{"compound": "MnAlSiPS3", "space_group": "P3m1", "method": "r2SCAN+rVV10", "formation energy [eV atom⁻¹]": -0.88}
{"compound": "NaCuMn3Se4", "space_group": "P-43m", "method": "DFT-r2SCAN", "cell volume per atom [Å³/atom]": 24.3}
{"compound": "WNiCu2", "space_group": "Pmm2", "method": "DFT-r2SCAN", "formation energy [eV atom⁻¹]": 0.03}
{"compound": "CuInO3", "space_group": "Pnma", "method": "DFT-HSE06", "magnetic moment per atom [μ_B/atom]": 0.00}
{"compound": "AgTeOF5", "space_group": "P-1", "method": "DFT-r2SCAN", "formation energy [eV atom⁻¹]": -1.75}
{"compound": "MgIn2GeN4", "space_group": "I-42m", "method": "DFT-r2SCAN", "G [GPa]": 70, "E [GPa]": 181}
{"compound": "Ru2VO4F2", "space_group": "Pmn21", "method": "r2SCAN+U", "decomposition energy (negative if stable) [meV per atom]": 69, "DOS(EF) [per eV per atom]": 0.19}
{"compound": "Ba3O2(O2)", "space_group": "I4/mmm", "method": "DFT-r2SCAN", "calculated energy band gap [eV]": 1.75}
{"compound": "Sc3TiO2N2", "space_group": "R-3m", "method": "DFT-r2SCAN", "cell volume per atom [Å³/atom]": 10.7}
{"compound": "MnSnVO6", "space_group": "P-31c", "method": "r2SCAN+U+rVV10", "calculated energy band gap [eV]": 0.67}
{"compound": "RhSCl", "space_group": "P63mc", "system": "light: 405, lifetime: 1, gap: G0W0, bands: semilocal", "method": "a photovoltaic cell's simulation (drift-diffusion, with G0W0's gap and AMSET on r2SCAN's bands)", "monochromatic cell efficiency η at 405 nm [%]": 49.0, "open-circuit photovoltage under laser excitation at 405 nm [V]": 1.70, "Isc per watt of incident laser power at 405 nm [mA/W]": 327, "fill factor (FF) under a 405 nm laser [%]": 88}
{"compound": "CrHfNSe2", "space_group": "P-3m1", "method": "r2SCAN+rVV10", "remark": "the magnetic order is undecided", "magnetic moment per atom [μ_B/atom]": 0.60}
{"compound": "GeN", "space_group": "P-1", "method": "DFT-r2SCAN", "cell volume per atom [Å³/atom]": 13.7}
{"compound": "(012)-oriented Rb3SbTe4 surface", "space_group": "Pnma", "method": "r2SCAN+rVV10", "E_surf [J/m^2]": 0.27}
{"compound": "TlFeO(CO3)", "space_group": "P-62m", "method": "r2SCAN+U", "formation energy [eV atom⁻¹]": -1.38}
{"compound": "BaMnNi2AlAs2", "space_group": "I4/mmm", "method": "DFT-r2SCAN", "max. atomic moment [Bohr magnetons]": 3.86, "μ0M [T]": 0.00, "magnitude of the spin polarisation of the Fermi-level density of states [%]": 0.00, "energy of the lowest non-ferromagnetic order relative to the ferromagnetic state [meV per magnetic atom]": -433}
{"compound": "NiAlO2", "space_group": "P21/m", "method": "r2SCAN+U", "cell volume per atom [Å³/atom]": 9.9}
{"compound": "In4B", "space_group": "P2/m", "method": "DFT-r2SCAN", "calculated density [g cm⁻³]": 6.83, "E_coh [eV atom⁻¹]": 3.09, "DOS(EF) [per eV per atom]": 0.36}
{"compound": "Zr7B8N3", "space_group": "P-3m1", "method": "DFT-r2SCAN", "calculated energy band gap [eV]": 0.00}
{"compound": "Cs3BaSrAu4Bi", "space_group": "R3m", "method": "r2SCAN+rVV10", "magnetic moment per atom [μ_B/atom]": 0.00}
{"compound": "Fe3Ge", "space_group": "Immm", "method": "DFT-r2SCAN", "max. atomic moment [Bohr magnetons]": 2.75, "μ0M [T]": 1.85, "magnitude of the spin polarisation of the Fermi-level density of states [%]": 31, "energy of the lowest non-ferromagnetic order relative to the ferromagnetic state [meV per magnetic atom]": 85, "experimental value": "Fe3Ge (Ni3Sn type, P63/mmc): saturation moment per atom = 1.43 μB; Fe3Ge (Pm-3m): ordered moment = 2.2 μB (for Fe, by magnetisation measurements)"}
{"compound": "MgMn2MoO6", "space_group": "P21", "method": "r2SCAN+U", "formation energy [eV atom⁻¹]": -2.11}
{"compound": "Cd7Fe23O40", "space_group": "P1", "method": "r2SCAN+U", "max. atomic moment [Bohr magnetons]": 4.00, "μ0M [T]": 0.00, "energy of the lowest non-ferromagnetic order relative to the ferromagnetic state [meV per magnetic atom]": -74}
{"compound": "brookite (titanium(IV) oxide)", "method": "DFT-HSE06", "calculated lowest direct bandgap [eV]": 3.87, "experimental value": "band gap = 3.0 eV (brookite)"}